{"formula": "ordered Sc0.5Al0.5N", "sg": "P4/nmm", "xc": "r²SCAN", "volume [Å³ per atom]": 10.0}
{"formula": "rock-salt lithium bromide", "sg": "Fm-3m", "xc": "PET-OMAD-S (machine-learned potential)", "volume [Å³ per atom]": 19.8, "measured": "volume 20.81 Å³/atom (diffraction)"}
{"formula": "ordered Mg0.5Hg0.5Se", "sg": "P3m1", "xc": "PET-OMat-S (machine-learned potential)", "formation energy [eV per atom]": -0.71}
{"formula": "A-type Y2O3", "sg": "P-3m1", "xc": "HSE", "calculated band gap [eV]": 5.81, "measured": "Y2O3 (cubic, Ia-3): band gap 5.6 eV"}
{"formula": "AlSb (aluminum antimonide)", "sg": "F-43m", "case": "uniaxial strain ∥ [001]: +3%", "xc": "HSE", "calculated band gap [eV]": 1.68, "measured": "unstrained AlSb (F-43m): band gap 1.6 eV (300 K)"}
{"formula": "B4 magnesium oxide", "xc": "GGA-PBEsol", "remark": "doubtful; without LO-TO splitting", "highest zone-center phonon frequency [cm⁻¹]": 526, "measured": "MgO (rocksalt, Fm-3m): highest zone-centre phonon 396 cm⁻¹ (single crystal, 300 K, infrared spectroscopic ellipsometry)"}
{"formula": "NaAlGe", "sg": "P4/nmm", "xc": "r²SCAN", "volume [Å³ per atom]": 21.1, "measured": "volume 21.46 Å³/atom (diffraction)"}
{"formula": "B2 PdCu", "sg": "Pm-3m", "case": "external pressure of 20 GPa", "xc": "GGA-PBEsol", "volume [Å³ per atom]": 11.9, "measured": "PdCu (Pm-3m) at ambient pressure: volume 13.34 Å³/atom (diffraction)"}